Computed values

Nd2PdTe3 [Pnma, no. 62] was studied in r²SCAN+rVV10, where its E_form equals -1.48 eV atom⁻¹.
LiGeSbSe3 [P3m1, no. 156] was studied in the study of doping limits (r²SCAN+rVV10, against HSE06's band edges), where its upper limit of the Fermi level under n-type doping, measured down from the CBM equals 0.96 eV and its p-type pinning energy relative to the VBM equals 0.21 eV.
Within r2SCAN meta-GGA, a neutral oxygen vacancy defect (Vac_O) in Ca5Al2Si3O14 [P1, no. 1] is found to have a M_tot(with vacancy) − M_tot(pristine) of 0.00 Bohr magnetons.
Within r2SCAN meta-GGA, an interstitial helium atom (He_i) in ZrTi4N6 [Cmcm, no. 63] is found to have a binding energy for single-He insertion of -3.46 eV, a ΔV_rel(He_i) of 5.5 Å³ and a ΔM_tot of the cell on adding one He atom of 0.00 Bohr magnetons.
c-diindium trioxide was studied in HSE06 hybrid DFT, where its calculated minimum vertical gap between the valence and conduction bands equals 2.60 eV. Experiment gives it an optical gap of 3.71 eV (bixbyite).
the (010) alpha-gadolinium molybdate surface was studied in r²SCAN+U+rVV10, where its specific surface energy equals 0.65 J/m^2.
paraguanajuatite (dibismuth triselenide) was studied in r²SCAN+rVV10, where its vacuum level offset ΔE_vac between the two sides of an isolated layer equals 0.00 eV.
Within the RPA on formation and cohesion (on r²SCAN's orbitals), L12 FePd3 is found to have a RPA energy of formation ΔEf of -0.25 eV atom⁻¹ and an E_coh (RPA) of 3.98 eV atom⁻¹. Measurements on FePd3 (Pm-3m) find a formation enthalpy of -63.99 kJ/mol, or -0.1658 eV/atom (high-temperature direct synthesis calorimetry).
Within r²SCAN+rVV10, Pr3UN4 [P2/c, no. 13] (remark: 4f moments left out) is found to have a magnetic moment per atom of 0.00 μB/atom.
Within r²SCAN+U, Li2NiSnO4 [P2/m] is found to have a modulus of rigidity of 66 GPa and a Young's modulus of 167 GPa.
stibioclaudetite (SbAsO3) [P2_1/c, no. 14] was studied in HSE06 hybrid DFT, where its calculated minimum vertical gap between the valence and conduction bands equals 4.59 eV.
Within r2SCAN meta-GGA, the (112) ZrZn2Ga surface [P4/mmm, no. 123] is found to have a specific surface energy of 1.73 J/m^2.
Sr2HfO4 [P42/ncm] was studied in HSE06 hybrid DFT, where its calculated minimum vertical gap between the valence and conduction bands equals 5.48 eV, its calculated Eg (with SOC) equals 5.40 eV, its ρ_calc equals 6.51 g/cm³ and its decomposition energy (negative if stable) equals 8 meV atom⁻¹.
the (010) Co2Mn3O8 surface [Pmn2_1, no. 31] was studied in r2SCAN meta-GGA, where its VBM depth below vacuum equals 6.09 eV.
Within r2SCAN meta-GGA, Zr2Fe2Ge2C [C2/m, no. 12] is found to have a magnetic moment per atom of 0.00 μB/atom.
Ca3TeO6 [P21/c] was studied in r2SCAN meta-GGA, where its hole polaron level above the VBM equals 1.93 eV, its EST(h⁺) equals 0.73 eV and its O-site self-trapped hole (STH) level above the valence band edge equals 1.93 eV.
Within DFT (PBEsol), the (113) surface of Ti2Ge3Si [Pmma] is found to have a work function φ of 4.46 eV.
Within r2SCAN meta-GGA, NaSn3Se6 [C2/m] is found to have a magnetic moment per atom of 0.00 μB/atom.
Ba2MnO4 [Pnma] was studied in r2SCAN meta-GGA, where its ρ_calc equals 5.64 g/cm³, its decomposition energy (negative if stable) equals 78 meV atom⁻¹ and its cohesive energy equals 5.27 eV atom⁻¹.
Within r²SCAN, against HSE06's band edges, an interstitial iron atom (Fe_i) in ordered MgSe0.5S0.5 [P-4m2, no. 115] is found to have an EC − ED of 0.32 eV and a deepest defect level measured from the nearest band edge of 1.06 eV.
YGe3 [Cmcm, no. 63] was studied in r2SCAN meta-GGA, where its atomic volume equals 20.7 Å³/atom.
A neutral oxygen vacancy defect (Vac_O) in strontium tin oxide (SrSnO3) [R-3, no. 148] (at the O-rich extreme) was studied in r2SCAN meta-GGA, where its formation enthalpy equals 4.69 eV.
Pr15InI16O80 [C2] was studied in r2SCAN meta-GGA, where its E_form equals -1.50 eV atom⁻¹.
the (100) Bi16SiO19(SO3)7 surface [P1, no. 1] was studied in r2SCAN meta-GGA, where its specific surface energy equals 0.53 J/m^2.